Cu4AgSn (C2) / MACE-MPA-0 (machine-learned potential) / average volume per atom 14.6 Å3/atom
Sc2FeRuCo4C2 (I4/mmm) / r2SCAN meta-GGA / average volume per atom 11.6 Å3/atom
Rb₄RuO₄ (C2/m) / MACE-MPA-0+D3(BJ) (machine-learned potential) / average volume per atom 21.3 Å3/atom
InTe₂ (P3̄m1), (101̄0) in-plane biaxial strain of -0.5% / DFT-LDA / average volume per atom 28.5 Å3/atom
Ta8Pb (I4/mmm) / HISS / average volume per atom 18.6 Å3/atom
B1 mercuric sulfide / HSE12s / average volume per atom 20.9 Å3/atom; vs experiment: HgS (F-43m): volume 25.05 Å³/atom (diffraction)
Ba₂Pd₆GaAs (R3̄m) / r2SCAN meta-GGA / average volume per atom 21.9 Å3/atom
Ta₅W₃ (Im3̄m) / optB86b-vdW / average volume per atom 17.1 Å3/atom
SnGe2SiSe8 (P-4), -1% biaxial strain in the (100) plane / GGA-PBEsol / average volume per atom 27.1 Å3/atom
VSn2PtSe8 (P3m1) / r2SCAN+rVV10 / average volume per atom 23.6 Å3/atom
Zr₄CrC₂N₃ (I4mm) / r2SCAN meta-GGA (remark: not the ground state; doubtful) / average volume per atom 11.9 Å3/atom
Nb₃Ru₄Ge₄ (Immm) / GGA-PBEsol / average volume per atom 15.4 Å3/atom